First-principles data

| Crystal | Space group | Case | Theory | Volume per atom [Å³ per atom] | experiment |
|---|---|---|---|---|---|
| triclinic Re₃Te₄Cl | P1̄ | - | r²SCAN+rVV10 | 25.4 | - |
| orthorhombic Ra₂SrCl₆ | Immm | - | r²SCAN+rVV10 | 32.5 | - |
| orthorhombic TiFeAs | Pnma | - | r²SCAN | 14.1 | - |
| LiSbSiO5 | C2/c | - | r²SCAN | 11.6 | - |
| rhombohedral Lu₃Zn₂P₃S₂ | R3m | - | r²SCAN+rVV10 | 20.5 | - |
| trigonal Ca₂PdI₂ | P3̄m1 | - | r²SCAN+rVV10 | 33.4 | - |
| hexagonal Sr₂Sn | P6̄2m | - | PBE | 39.0 | Sr2Sn (Pnma): volume = 37.95 Å³/atom (diffraction) |
| hexagonal GdRu₆As₄ | P6̄m2 | - | r²SCAN | 15.4 | - |
| monoclinic TlGaS2 | C2/c | - | HSEsol | 24.5 | - |
| monoclinic Rb₂SrHfO₄ | P2/c | - | r²SCAN | 17.1 | - |
| Cs2LaLuO4 | C2/m | - | r²SCAN+rVV10 | 19.2 | - |
| monoclinic sodium trioxovanadate(V) | P2₁/m | spin-paired calculation | r²SCAN | 14.4 | NaVO3 (Cc): volume = 13.74 Å³/atom (diffraction) |